DFT results

When ZrMnGe (#189) is calculated with PBEsol, the formation energy is -0.59 eV per atom.
When Sr3In2O6 (#139) is calculated with a calculation of effective masses (r2SCAN on HSE06's structure, without spin-orbit coupling), the density-of-states mass of the electrons is 0.36 mₑ, the density-of-states mass of the holes is 2.03 mₑ, the mean hole mass is 0.94 mₑ, the electrons' least distance to the next band, among the states near their edge is 1.92 eV, the electron mass in the lightest direction is 0.29 mₑ and the electron mass in the heaviest direction is 0.67 mₑ.
We ran r2SCAN+U on Cs7Fe4F15 (#14) and found that its bulk modulus is 33 GPa.
We ran r2SCAN+rVV10 on the (011) surface of AgBi3 (#44) and found that its surface energy is 0.45 J/m².
When Mg2HgCdS4 (#121) is calculated with r2SCAN, the volume is 24.1 Å³ per atom.
When FeGeAsO6 (#163) is calculated with HSE06, the calculated band gap is 3.50 eV.
We ran HSE06 on Ag2SnTeSe2 (#36) and found that its calculated least direct gap is 0.75 eV and its calculated band gap with spin-orbit coupling is 0.62 eV.
When LiCuSnO4 (#12) is calculated with r2SCAN, the volume is 11.3 Å³ per atom.
When a F_O center in LTA-type zeolite silicon dioxide is calculated with r2SCAN, against HSE06's band edges, the defect's donor level, below the conduction-band bottom is 2.93 eV, the depth of F's deepest level is 2.93 eV and the defect's acceptor level, above the valence-band top is 5.32 eV.
When Sc5Se7 (#2) is calculated with r2SCAN+rVV10, quasi-harmonic to first order, the mean linear thermal expansion at 300 K by r2SCAN is 12.2 10⁻⁶/K, the mean linear thermal expansion from 300 to 1000 K by r2SCAN is 13.0 10⁻⁶/K, the mean Grüneisen parameter at 300 K by r2SCAN is 1.27 and the thermal pressure coefficient at 300 K by r2SCAN is 2.16 MPa/K.
When CaTi3O (#63) is calculated with PBEsol, the density is 3.66 g/cm³, the energy above competing phases is 267 meV/atom and the states at Fermi level is 0.77 per eV per atom.
When YMoN3 (#15) is calculated with QSGW with the vertex, the band gap by QSGW with the vertex is 3.40 eV and the least direct gap by QSGW with the vertex is 3.58 eV.
When Sc3Au2In3 (#189) is calculated with r2SCAN, the volume is 21.1 Å³ per atom.
When AgAl3As2Te2 (#35) is calculated with HSE06, the calculated least direct gap is 1.57 eV.
We ran a hydrogen-like model (on r2SCAN+rVV10's band mass) on a Sn_Al center in ordered Ga0.875Al0.125Sb (#216) (remark: a hydrogen-like estimate) and found that its defect's donor level by HSE06, below the conduction-band bottom is 0.01 eV and its defect's deepest level by HSE06, from the nearer band edge is 0.01 eV.
We ran r2SCAN+rVV10 on Ba2NiWO6 (Fm-3m) and found that its density is 7.84 g/cm³, its energy above competing phases is -40 meV/atom and its cohesive energy is 6.18 eV/atom.
We ran PET-MAD on Ti2CdC (P63/mmc) (temperature: 1600) and found that its difference between the largest and the smallest expansion along the cell's axes, from 300 K to 1600 K, in dynamics under a universal potential is 6.7 10⁻⁶/K.
We ran a learned potential, Reuss's bound at 300 K, on a structure that the potential relaxed and DFT didn't on calcite-type aluminium orthoborate and found that its Reuss bulk modulus at 300 K by a learned potential is 218.2 GPa. In the lab, it shows a bulk modulus of 207.2 GPa (synchrotron powder XRD in a diamond anvil cell at room temperature).
When Sr3Cu4Ge4 (#71) is calculated with r2SCAN+rVV10, the volume is 20.6 Å³ per atom.
When BaSrInSbO6 (#216) is calculated with G0W0@r2SCAN, the calculated band gap by G0W0 is 3.56 eV.
When CsAuSiS3 (C2/m) is calculated with r2SCAN+rVV10, the formation energy is -0.93 eV per atom.
We ran r2SCAN on CaNi5As2 (#71) and found that its density is 7.21 g/cm³, its energy above competing phases is 69 meV/atom, its cohesive energy is 4.30 eV/atom and its states at Fermi level is 0.65 per eV per atom.
When CeNi3Zn2 (#191) is calculated with r2SCAN+rVV10, the volume is 14.7 Å³ per atom.
We ran r2SCAN+U on Mn2V3O8 (#29) and found that its formation energy is -2.34 eV per atom.
We ran r2SCAN+rVV10 on Pd7WSe16 (#148) and found that its shear modulus is 28 GPa and its Young's modulus is 78 GPa.
We ran PBEsol on the (10-11) surface of CuSb (#194) and found that its work function is 4.45 eV.
When SmNiSi3 (#65) is calculated with r2SCAN (remark: 4f moments left out), the magnetic moment is 0.00 μB per atom.
When LaFe2Si2 (#139) is calculated with PBEsol, the magnetic moment is 0.00 μB per atom.
We ran HSE06 on Ag2CuPS4 (I-4) and found that its complexity factor of the holes in HSE06 is 2.8, its hole mass in HSE06, in the lightest direction is 0.91 mₑ, its hole mass in HSE06, in the heaviest direction is 1.37 mₑ, its least vertical distance from the holes' band to the next, near its edge, in HSE06 is 0.03 eV, its assured complexity factor of the holes in HSE06 is 2.7 and its assured density-of-states mass of the holes in HSE06 is 1.90 mₑ.
We ran r2SCAN on ReOs (#187) and found that its magnetic moment is 0.00 μB per atom.
We ran r2SCAN+U on AlTi2O5 (#63) and found that its volume is 10.9 Å³ per atom.
When Y2MnAl3 (R-3m) is calculated with r2SCAN, the largest atomic moment is 3.73 μB, the magnetisation is 0.34 T, the size of the spin polarisation at Fermi level is 35 % and the lead of parallel spins over the best other order is 7 meV per magnetic atom.